Computed values

Compound & Symmetry & System & Theory & Remark & Result & observed \\
\hline
BaSrGe4O6 & Amm2 & - & r²SCAN & - & volume 17 Å³/atom & - \\
orthorhombic CoSiTi & Pnma & +2% strain applied along the [100] axis & r²SCAN & - & lattice constant a 6.221 Å; lattice constant b 3.675 Å; lattice constant c 6.788 Å; density 5.773 g/cm³; mean distance to the nearest neighbour 2.383 Å; shortest distance from Ti to its first shell of neighbours 2.616 Å & CoSiTi (Pnma): a = 6.1 Å (powder, Guinier X-ray diffraction, on the paper's own axes) \\
trigonal Ca$_{3}$O$_{14}$Sc$_{3}$Sn$_{2}$Ta & P321 & pressurized to 12 GPa & HSE06 & - & mean electron mass 0.57 m_e & - \\
trigonal CN$_{3}$Ta$_{3}$Ti & P3m1 & - & MACE-MPA-0 (machine-learned potential) & - & lowest optical phonon at the zone centre (negative if imaginary) 59.45 cm⁻¹ & - \\
orthorhombic Al$_{3}$N$_{9}$OSi$_{5}$ & Pbcm & - & PBEsol & - & lowest optical phonon at the zone centre (negative if imaginary) -274.8 cm⁻¹; mean electronic relative permittivity 4.963; long-wavelength refractive index (mean over directions) 2.228 & - \\
hexagonal Al$_{2}$CuPtTi$_{2}$ & P$\bar{6}$m2 & -2.4% strain applied along the [1$\bar{1}$00] axis & r²SCAN & - & density of states within about 0.2 eV of the Fermi level 0.852 states/eV per atom; energy relative to the unstrained cell 5.803 meV/atom; uniaxial stress, positive in tension -5.009 GPa & - \\
trigonal Se$_{6}$TaTiZr & P3m1 & under biaxial strain of -1.5% in the (0001) plane & rVV10 & - & density of states within about 0.2 eV of the Fermi level 0.413 states/eV per atom; energy relative to the unstrained cell 4.170 meV/atom; mean in-plane stress, positive in tension -2.037 GPa & - \\
cubic CoFeTaTi & F$\bar{4}$3m & - & RPA@PBEsol & doubtful: it includes the strain energy of another functional's geometry & energy of formation -0.2 eV/atom & - \\